Computed values

GGA-PBE gives the (010) facet of Cd$_{5}$SeTe$_{4}$ (R3m) (t$_{film}$ = 9.3 Å) an electron affinity of 4.1 eV.
vdW-DF-cx gives KBiPb (Imma) a mean atomic volume of 36 A^3/atom.
GGA-PBE predicts that CdMgHg2STe3 (Pm) has a mean Hg–neighbor distance (4 nearest neighbors) of 2.792 Å and a mean Mg–neighbor distance (4 nearest neighbors) of 2.739 Å.
GFN1-xTB (tight binding) gives CoIrNi$_{2}$Si$_{8}$ (C2/m) (remark: doubtful: it relaxed to a cell whose proportions differ from the given one's by over 8%) a mean atomic volume of 15 A^3/atom.
GGA-PBE gives CSi3 (R3m) a near-Fermi-level density of states (DOS, window half-width ≈ 0.2 eV) of 0.221 states/eV per atom and a mean magnitude of the group velocity on the Fermi surface of 7.973 10⁵ m/s.
GGA-PBEsol gives a neutral Pt monovacancy in PtFe (C2/m) (calculated in a cell of 32 atoms) a near-Fermi-level density of states (DOS, window half-width ≈ 0.4 eV) of 0.971 states/eV per atom, a spin polarisation near the Fermi level of -57.90 %, a M$_{tot}$ per cell of 51.18 μ_B and a maximum local spin moment of 2.966 μ_B.
GGA-PBEsol gives NbCoPb (F$\bar{4}$3m) a softest optical mode frequency at q = 0 (negative if unstable) of 182.7 1/cm.
GGA-PBEsol predicts that an atomically thin sheet of Sb$_{3}$GaSe$_{4}$Te$_{2}$ (remark: doubtful) has an electron affinity of 4.7 eV.
GGA-PBE predicts that an O atom occupying a N lattice site (site 4 of 4) in Ga$_{5}$AlN$_{4}$P$_{2}$ (P3m1) (25% O doping) has a near-Fermi-level density of states (DOS, window half-width ≈ 0.4 eV) of 0.125 states/eV per atom.
SevenNet-0 (machine-learned potential) gives Ge$_{2}$N$_{2}$O (Cmc2$_{1}$) a mean atomic volume of 14 A^3/atom. In the lab, it shows a volume of 13.68 Å³/atom (diffraction).
r²SCAN predicts that the (100) facet of ZrGa$_{3}$ (I4/mmm) (t$_{film}$ = 5.9 Å) (remark: doubtful: it includes the strain energy of another functional's geometry) has an E$_{surf}$ of 1.6 J/m2.
PBE+D3 predicts that a neutral S monovacancy (site 3 of 4) in Cd$_{3}$HgS$_{4}$ (P3m1) (relative to the pure elements, supercell of 32 atoms) (remark: doubtful: it includes the strain energy of another functional's geometry) has a formation energy E$_{f}$ of 3.3 eV.
GGA-PBE gives β-sodium aluminate a length of lattice vector a of 5.482 Å, a lattice parameter b of 7.066 Å, a lattice parameter c of 5.295 Å, a crystallographic density D$_{x}$ of 2.654 g/cm³, a mean nearest-neighbour (NN) spacing of 1.923 Å and a smallest interatomic separation of 1.781 Å. Experimentally, it has a density of 2.693 g/cm³ (β).
HSE06@PBE predicts that Ge$_{4}$SSe$_{3}$ (Pm) has a theoretical bandgap of 1.5 eV. As measured, GeS0.25Se0.75 (alloy, Pnma) has a band gap of 1.27 eV (nanostructure, diffuse reflectance).
HSE gives a (10-10) film of ZrN (about 8 Å thick, with Hf for the outermost Zr) (remark: doubtful: this k-mesh is coarse for a metal) an E$_{vac}$ − E$_{F}$ of 3.7 eV.
GGA-PBEsol predicts that the (010) facet of W$_{2}$Co$_{2}$BP (Pmn2$_{1}$) (t$_{film}$ = 11.7 Å) has a near-Fermi-level density of states (DOS, window half-width ≈ 0.2 eV) of 0.834 states/eV per atom.
GGA-PBEsol gives the (110) facet of AlRhCo$_{2}$ (Pmmm) (t$_{film}$ = 6.3 Å) an E$_{surf}$ of 1.9 J/m2.
SevenNet-0 (machine-learned potential) gives the (010) surface of W2GeSi3 (Cmmm) (4.0 Å film) an E$_{surf}$ of 1.2 J/m2.
LDA gives Pb substituting for Ga in GaBP2 (R3m) (1 in 7) a length of lattice vector a of 3.498 Å, a lattice parameter c of 17.78 Å, an average distance from the dopant site to its 4 nearest neighbors of 2.484 Å and a relative change in mean atomic volume of 2.386 %.
GGA-PBE gives Cl substituting for S in CdS (P-3m1) (1 in 18) a length of lattice vector a of 3.887 Å, a lattice parameter c of 6.537 Å, an average distance from the dopant site to its 6 nearest neighbors of 2.935 Å and a relative change in mean atomic volume of 1.142 %.
LDA gives a vanadium atom occupying a W lattice site (next to 3 S and 3 Se) in W$_{2}$SSe$_{3}$ (P3m1) (site fraction 1/8) a theoretical maximum bandgap in the neighbourhood of the Fermi energy of 0.658 eV and a theoretical HOMO-LUMO gap of 0.000 eV.
r2SCAN+SOC gives the (0001) facet of Li$_{2}$AuP (P6$_{3}$/mmc) (t$_{film}$ = 15.6 Å) an E$_{surf}$ of 0.4 J/m2.
LDA gives a neutral O interstitial defect in SnPt$_{2}$Se$_{6}$ (P$\bar{3}$m1) (relative to the pure elements, supercell of 36 atoms) (remark: doubtful: it includes the strain energy of another functional's geometry) a formation energy E$_{f}$ of -0.7 eV.
PW91 gives the (110) facet of Hf$_{2}$ZrTi$_{2}$N$_{5}$ (I4/mmm) (t$_{film}$ = 8.8 Å) an E$_{vac}$ − E$_{F}$ of 2.0 eV.
PET-MAD-S 1.6+D3(BJ) (machine-learned potential) gives Bi2Sb2S3Se3 (Pm) a shear modulus (VRH average) of 9.22 GPa and a Young's modulus E in the Hill approximation of 24.73 GPa.
HSE06@PBE predicts that the (010) facet of PbGeSSe (Pmn2$_{1}$) (t$_{film}$ = 11.5 Å) has an electron affinity of 2.7 eV.
HSE06@PBE gives the (110) facet of 3C-silicon carbide (13.9 Å thick hydrogen-passivated film) a VBM depth below vacuum of 5.7 eV.
r2SCAN+D3(BJ) predicts that a sheet of orthorhombic Sb2Se3 (Pnma) (2 layers) has a hole conductivity effective mass (directional harmonic mean) of 0.795 mₑ.
LDA predicts that the (110) facet of L10 NiCu (t$_{film}$ = 3.5 Å) (remark: doubtful: it includes the strain energy of another functional's geometry) has an E$_{surf}$ of 2.5 J/m2.
LDA gives the (100) facet of TiSi (titanium monosilicide) (Cmmm) (t$_{film}$ = 7.3 Å) a near-Fermi-level density of states (DOS, window half-width ≈ 0.2 eV) of 0.742 states/eV per atom.
MACE-MPA-0 (machine-learned potential) gives an atomically thin sheet of Ga$_{8}$Se$_{5}$S$_{3}$ a ΔE$_{f}$ of -0.6 eV atom⁻¹.
HSE predicts that ScZnInO$_{4}$ (R3m) has a theoretical maximum bandgap in the neighbourhood of the Fermi energy of 3.425 eV and a theoretical HOMO-LUMO gap of 3.425 eV.